{"formula": "WMo₃O₁₂", "case": "2D sheet, biaxial in-plane strain ε = -2%", "xc": "PET-MAD-S 1.6 (machine-learned potential)", "elastic strain energy [meV atom⁻¹]": 8.793, "average in-plane stress (tensile positive) [N/m]": -4.026}
{"formula": "tetragonal zirconia", "measured": "ZrO2 (baddeleyite, P21/c): formation enthalpy -1100.6 kJ/mol", "xc": "DFT-LDA", "E_f [eV atom⁻¹]": -3.88}
{"formula": "Ca3PbF8", "sg": "Cmmm", "xc": "DFT (PBE)", "E_f [eV atom⁻¹]": -3.50}
{"formula": "lanthanum dititanate pyrochlore", "measured": "La2Ti2O7 (P21): volume 12.65 Å³/atom (diffraction)", "xc": "MACE-MPA-0 (machine-learned potential)", "atomic volume [Å3/atom]": 13.1}
{"formula": "cubic lanthanum aluminate", "measured": "volume 11.08 Å³/atom (diffraction)", "xc": "PET-MAD-S 1.6 (machine-learned potential)", "atomic volume [Å3/atom]": 10.8}
{"formula": "GeSi2", "sg": "P-3m1", "case": "+1.2% uniaxial strain along [1-100]", "xc": "Tersoff (force field)", "elastic strain energy [meV atom⁻¹]": 1.338, "uniaxial normal stress (compression negative) [GPa]": 1.718}
{"formula": "yttrium scandate", "sg": "P3m1, #156", "case": "keeping the LaScO₃ lattice", "xc": "rSCAN", "electron band mass [m_0]": 0.98}
{"formula": "La4Sb3", "sg": "I-43d", "measured": "a = 9.649 Å (diffraction)", "xc": "DFT (PBE)", "a [angstrom]": 9.711, "density ρ [g cm⁻³]": 6.679, "average nearest-neighbor distance [angstrom]": 3.232, "shortest Sb–neighbor distance in the first coordination shell [angstrom]": 3.232, "first-shell Sb bond distance (max.) [angstrom]": 3.498}
{"formula": "Y3Si6N11", "sg": "P4bm", "case": "at 4.5 GPa", "xc": "DFT (PBE)", "atomic volume [Å3/atom]": 11.8}
{"formula": "W₂ReO₉", "sg": "P3̄m1, #164", "xc": "DFT (PBE)", "remark": "doubtful: it includes the strain energy of another functional's geometry", "E_f [eV atom⁻¹]": -1.97}
{"formula": "MoSiC₂", "sg": "P6₃mc, #186", "case": "+2% biaxial strain in (0001), no Poisson relaxation", "xc": "MACE-MPA-0 (machine-learned potential)", "elastic strain energy [meV atom⁻¹]": 10.62, "half-trace of the in-plane stress tensor (compression negative) [GPa]": 7.133}
{"formula": "ZrGeSi₄N₈", "sg": "Pm, #6", "case": "+1% [001] uniaxial strain", "xc": "DFT (PBE)", "atomic volume [Å3/atom]": 12.1}